Simulation summary

| Formula | Symmetry | Theory | Remark | ΔEf [eV atom⁻¹] | experiment |
|---|---|---|---|---|---|
| Ca3AgIn2 | P4/mmm, No. 123 | DFT (r2SCAN) | - | -0.47 | - |
| BaHfSb2 | R-3m, No. 166 | SCAN | doubtful: it includes the strain energy of another functional's geometry | -0.80 | - |
| AuAgSn | F-43m, No. 216 | DFT (r2SCAN) | - | -0.05 | - |
| HfNi2Si3 | P-4m2, No. 115 | hybrid DFT (HSE06) | - | -0.47 | - |
| Li2CaOTe | P4/mmm, No. 123 | DFT (r2SCAN) | - | -1.92 | - |
| Ni3Ga2Al | P4/mmm, No. 123 | hybrid DFT (HSE06) | - | -0.54 | - |
| BiInO2S | P4mm, No. 99 | SevenNet-l3i5 (machine-learned potential) | - | -1.12 | - |
| CaS3 | Aea2, No. 41 | DFT (r2SCAN) | - | -1.16 | - |
| LuLi2GaS4 | I-4, No. 82 | DFT (PBEsol) | - | -1.32 | - |
| Mg2HfZrN4 | P2/m | DFT (PBEsol) | - | -1.57 | - |
| Zr2TaSiC4 | P3m1, No. 156 | DFT (r2SCAN) | - | -0.19 | - |
| CuIn4AlSe8 | P-42m, No. 111 | DFT (r2SCAN) | - | -0.71 | - |
| MoAl | Cm, No. 8 | MACE-MPA-0 (machine-learned potential) | - | -0.16 | - |
| TaPd2P2 | P-3m1, No. 164 | LAK | - | -0.40 | - |
| Sr2HfZr2O8 | C2/m, No. 12 | DFT (PBEsol) | - | -3.38 | - |
| Ba2Al7Si | P-4m2, No. 115 | DFT (PBEsol) | - | -0.24 | - |
| Sc2PdAu | Fm-3m | PET-OMat-S (machine-learned potential) | - | -0.85 | - |
| CsKO2 | C2/c, No. 15 | DFT-LDA | doubtful: it includes the strain energy of another functional's geometry | -1.34 | - |
| Ca3Zn3BiSb2H3 | R3 | MS0 | - | -0.54 | - |
| HfV2S4Se2 | P-3m1, No. 164 | HSE06+D3(BJ) | - | -1.24 | - |
| Cu3YAl2O6 | C2/m, No. 12 | DFT (r2SCAN) | - | -2.35 | - |
| BaRh2AsP | I4mm | SOGGA | - | -0.94 | - |
| TiZr2Zn3 | P4/mmm, No. 123 | DFT (PBEsol) | - | -0.27 | - |
| FePd3 | I4/mmm | DFT (r2SCAN) | - | -0.16 | FePd3 (Pm-3m): formation enthalpy = -63.99 kJ/mol, or -0.1658 eV/atom (high-temperature direct synthesis calorimetry) |
| ZrRhCuSn | F-43m, No. 216 | RPA@r2SCAN | - | -0.62 | - |
| YMo2B6 | P6/mmm, No. 191 | r2SCAN+rVV10 | - | -0.43 | - |
| Ag4Al4S5O3 | P1, No. 1 | DFT (PBEsol) | - | -1.16 | - |
| YIn2GaN4 | P3m1, No. 156 | rev-vdW-DF2 | doubtful: it includes the strain energy of another functional's geometry | -0.50 | - |
| Ti2AlN | P63/mmc, No. 194 | r2SCAN+rVV10 | - | -1.34 | - |
| MoNi2 | C2/c, No. 15 | AM05 | doubtful: it includes the strain energy of another functional's geometry | -0.05 | - |
| Cs3La3Te5S | Cm, No. 8 | DFT-LDA | doubtful: it includes the strain energy of another functional's geometry | -1.51 | - |
| SrMgPd2Zn | I-4m2, No. 119 | DFT (PBEsol) | - | -0.53 | - |